Calculated properties

## HfTi2N3 in C2/c
RPBE results
energy of formation: -1.73 eV/atom

## InSe, two-dimensional structure, ε_biax = +1.5% in plane
LDA results
electron affinity: 5.03 eV

## fcc Pd
r2SCAN results
volume: 15.0 Å³/atom
measured: volume = 14.75 Å³/atom (diffraction)

## ZrWMo2N4 in P-3m1, -1.2% biaxial strain in the (0001) plane
PET-OMat-S (machine-learned potential) results
volume: 10.4 Å³/atom

## NbVNi6 in C2/m, under uniaxial strain of +2% in the [001] direction, other dimensions fixed
vdW-DF-C09 results
density of states within about 0.2 eV of the Fermi level: 0.547 states/eV per atom
energy relative to the unstrained cell: 4.537 meV/atom
uniaxial stress, positive in tension: 6.086 GPa

## HgGaSeTe in P-6m2
PBE+D3(BJ) results
energy of formation: -0.17 eV/atom

## Mo2RuCoSi2 in Pmmm, -2.4% biaxial strain parallel to (001)
BLYP results
density of states within about 0.2 eV of the Fermi level: 0.700 states/eV per atom

## ordered Sc0.5In0.5N in P4/mmm, ε_[110] = +3.6%, uniaxial
r2SCAN results
volume: 12.2 Å³/atom

## trigonal Li2ZrF6, +0.5% biaxial strain parallel to (0001)
PBEsol results
remark: without LO-TO splitting
top optical phonon: 569 cm-1

## TaNi in Pm-3m, in the TaRu lattice
PET-OMat-S (machine-learned potential) results
elastic constant C11: 117.5 GPa
elastic constant C12: 136.9 GPa
elastic constant C44: 25.58 GPa

## CdHg2Te3 in Imm2, -3% biaxial strain parallel to (010), zero out-of-plane strain
PBEsol results
mean distance to the nearest neighbour: 2.760 Å
shortest distance from Te to its first shell of neighbours: 2.754 Å
longest distance from Te to its first shell of neighbours: 2.769 Å

## ordered AlP0.25As0.75 in R3m
GFN1-xTB (tight binding) results
shear modulus (Hill average): 30.15 GPa
Young's modulus (Hill average): 78.79 GPa
elastic constant C11: 115.9 GPa
elastic constant C12: 47.81 GPa
elastic constant C13: 39.82 GPa
elastic constant C33: 123.7 GPa

## InSbPAs in Pmm2, +1.5% biaxial strain parallel to (010)
PBEsol results
calculated band gap: 0.00 eV

## PdCo3 in P-6m2
rSCAN results
remark: doubtful: it includes the strain energy of another functional's geometry
energy of formation: 0.06 eV/atom

## Pb2LaNbO6 in C2/m, +1% biaxial strain parallel to (010)
PBE results
remark: doubtful
hole mass (harmonic mean over directions): 0.899 m_e

## Cs2AgYI6 in Fm-3m
HSE03 results
calculated smallest direct gap: 3.620 eV

## ordered Mg0.5Zn0.5O in Cm
SevenNet-l3i5 (machine-learned potential) results
volume: 12.3 Å³/atom

## NbPtTe4 in P2/m, at 4.5 GPa
PBE+D3(BJ) results
calculated band gap: 0.00 eV

## B1 ZrN, +4.5% biaxial strain parallel to (110), zero out-of-plane strain
SevenNet-l3i5 (machine-learned potential) results
remark: without LO-TO splitting
top optical phonon: 357 cm-1

## KSbO3 in Pm-3m, under 2 GPa pressure
WC results
density of states at the Fermi level: 0.146 states/eV per atom

## Sr2BiTaO6 in Pmm2, in the Ba2BiTaO6 lattice
PBEsol results
lowest optical phonon at the zone centre (negative if imaginary): -85.25 cm⁻¹
mean electronic relative permittivity: 4.469
long-wavelength refractive index (mean over directions): 2.114

## 1T-HfS2, +1% biaxial strain parallel to (0001)
r2SCAN results
calculated band gap: 1.21 eV
measured: unstrained HfS2 (CdI2-type layered hexagonal, P-3m1): band gap = 2.01 eV (single crystal, 300 K, optical absorption)

## Ni2SiO4 spinel, spin-polarized, FM
PBE results
lattice constant a: 8.137 Å
density: 5.165 g/cm³
mean distance to the nearest neighbour: 1.796 Å
measured: Ni2SiO4 (γ (spinel), Fd-3m): density = 5.348 g/cm³ (296 K, X-ray diffraction); Ni2SiO4 (Fd-3m): a = 8.044 Å (296 K, diffraction)

## AgCuAl2 in P4mm, on the lattice of AgCuIn2
PBE+SOC results
density of states within about 0.2 eV of the Fermi level: 0.429 states/eV per atom

## GeSb2S4 in R-3m
LDA results
remark: doubtful: it includes the strain energy of another functional's geometry
energy of formation: -0.20 eV/atom

## SbB3N4 in C2/m
rev-vdW-DF2 results
volume: 11.1 Å³/atom

## Bi2CdO4 in I4/mmm, under 4 GPa pressure
PBEsol results
lattice constant a: 4.154 Å
lattice constant c: 11.67 Å
density: 9.806 g/cm³
mean distance to the nearest neighbour: 2.252 Å
mean distance from the Bi site to its 4 nearest neighbours: 2.384 Å

## ThY in Pm-3m
SevenNet-0 (machine-learned potential) results
remark: without LO-TO splitting
top optical phonon: 70 cm-1

## HfFeCoNi in Pmm2
vdW-DF-cx results
density of states within about 0.2 eV of the Fermi level: 0.945 states/eV per atom
mean Fermi velocity: 2.264 10⁵ m/s
spin polarisation near the Fermi level: -66.57 %
largest spin moment on one atom: 2.621 μB

## Ni4MgGe in P-6m2, at 10 GPa
PBEsol results
lattice constant a: 3.974 Å
lattice constant c: 4.871 Å
density: 8.269 g/cm³
mean distance to the nearest neighbour: 2.333 Å

## FePtNi2 in Fm-3m
MACE-MPA-0 (machine-learned potential) results
lowest optical phonon at the zone centre (negative if imaginary): 135.2 cm⁻¹

## ordered In0.5Ga0.5As0.5Sb0.5 in Pm
SCAN results
remark: doubtful: it includes the strain energy of another functional's geometry
energy relative to the Pmm2 order: 2.968 meV/atom